Crystal & Space group & System & Theory & Remark & Result & experiment \\
\hline
palladium thiophosphate & P-3m1, No. 164 & Si_P center, 1/4 substitution & PBE+D3(BJ) & doubtful: the moment doesn't fit the electron count, so bands are partly filled on this k-mesh & net spin moment of the cell 0.556 μB; largest spin moment on one atom 0.091 μB & - \\
BiSbS3 & Cm, No. 8 & two-dimensional (2D) nanosheet, 2-layer & PBE+D3(BJ) & - & cleavage energy 0.34 J/m2 & - \\
Ta2NbSi6 (tantalum niobium silicide) & C222, No. 21 & (001)-oriented surface, film thickness 13.2 Å & MACE-MPA-0 (machine-learned potential) & - & surface energy 1.95 J/m2 & - \\
InAlS3 & R-3 & (10-10) surface, 5.5 Å film & LDA & doubtful: it includes the strain energy of another functional's geometry & surface energy 0.49 J/m2 & - \\
SnMgO2 (tin magnesium oxide) & P4/nmm, No. 129 & (100)-oriented surface, film thickness 7.8 Å & GGA-PBE & - & ionization potential 4.42 eV & - \\
MnFeP2Te6 & R3, No. 146 & two-dimensional (2D) nanosheet, 1L & LDA & doubtful: it includes the strain energy of another functional's geometry & formation energy 0.12 eV/atom & - \\
MnP-type WP & Pnma & - & r²SCAN & - & volume 14.6 Å³/atom & volume = 14.39 Å³/atom (diffraction) \\
Al3PSb2 & Cm & - & GGA-PBEsol & doubtful: it includes the strain energy of another functional's geometry & formation energy -0.23 eV/atom & - \\
PbCdSSe & P63mc, No. 186 & - & GGA-PBE & - & lowest optical phonon at the zone centre (negative if imaginary) 11.62 cm⁻¹ & - \\
LiCaP & P31m & neutral P vacancy (next to 3 Ca and 6 Li), 27-atom cell, from the pure elements & LDA & doubtful: it includes the strain energy of another functional's geometry & formation energy 4.24 eV & - \\
intermetallic NbRu2Al & Fm-3m, No. 225 & - & GGA-PBEsol & - & density of states within about 0.4 eV of the Fermi level 0.126 states/eV per atom & - \\
HfZrTiSnS8 & - & two-dimensional (2D) nanosheet & HSEsol & doubtful: it includes the strain energy of another functional's geometry & energy of mixing from Hf2TiSnS8 and Zr2TiSnS8 as such sheets -0.971 meV/atom & - \\
ordered Ba2Mg0.5Zn0.5As2 & I222, No. 23 & - & GGA-PBE & - & lattice constant a 6.677 Å; lattice constant b 7.067 Å; lattice constant c 13.60 Å & - \\
LaFeSi (lanthanum iron silicide) & P4/nmm, No. 129 & (100)-oriented surface, film thickness 8.1 Å & r²SCAN+rVV10 & - & density of states within about 0.2 eV of the Fermi level 1.115 states/eV per atom & - \\
rock-salt scandium(III) nitride & Fm-3m, No. 225 & (110)-oriented surface, film thickness 8.0 Å & GGA-PBE & - & surface energy 2.79 J/m2 & - \\
MgCd2Se3 & P63mc & (10-10) surface, 3.8 Å film & revPBE & - & electron affinity 3.32 eV & - \\